First-principles data

When Fe$_{4}$Co$_{5}$ intermetallic [I4/mmm] is calculated with DFT (r2SCAN) (remark: doubtful: it relaxed to a cell whose proportions differ from the given one's by over 8%), the atomic volume is 11.4 Å3/atom.
We ran hybrid DFT (HSE06) on Cu$_{2}$CdSnS$_{2}$Se$_{2}$ [C2] and found that its atomic volume is 23.1 Å3/atom.
When AgCuHgPbSe$_{4}$ [I$\bar{4}$] is calculated with BEEF-vdW, the atomic volume is 29.1 Å3/atom.
In the lab, unstrained BN (F-43m) shows a volume of 5.91 Å³/atom (diffraction). We ran DFT (LDA) on boron nitride (BN) [F$\bar{4}$3m] (-0.5% uniaxial strain along [111]) and found that its atomic volume is 5.7 Å3/atom.
When Ag$_{3}$SO$_{4}$F [P$\bar{4}$3m] (at 4 GPa) is calculated with DFT (r2SCAN), the atomic volume is 13.2 Å3/atom.
We ran DFT-PBEsol on ScNiRhSi$_{2}$ (scandium nickel rhodium silicide) [I$\bar{4}$m2] and found that its atomic volume is 14.3 Å3/atom.
We ran DFT-PBEsol on Y$_{2}$GeC [R$\bar{3}$m] and found that its atomic volume is 20.1 Å3/atom.
When ordered Si$_{2.5}$Ge$_{0.5}$C$_{2}$ [Cm] is calculated with DFT (LDA), the atomic volume is 11.6 Å3/atom.
Experiment gives Ir (Fm-3m) a volume of 14.15 Å³/atom (diffraction). We ran GFN1-xTB (tight binding) on iridium (Ir) [R$\bar{3}$m] and found that its atomic volume is 15.4 Å3/atom.
We ran DFT (r2SCAN) on ordered Ga$_{0.75}$Al$_{0.25}$P$_{0.75}$Sb$_{0.25}$ [Amm2] and found that its atomic volume is 22.4 Å3/atom.
We ran GFN1-xTB (tight binding) on AlB$_{7}$N$_{8}$ [P3m1] (+0.5% biaxial strain in the (0001) plane) and found that its atomic volume is 6.6 Å3/atom.
In experiments on unstrained MoTe2 (P63/mmc), the volume is 24.96 Å³/atom (diffraction). We ran rVV10 on α-molybdenum(IV) telluride (+1% uniaxial strain along [0001]) and found that its atomic volume is 26.8 Å3/atom.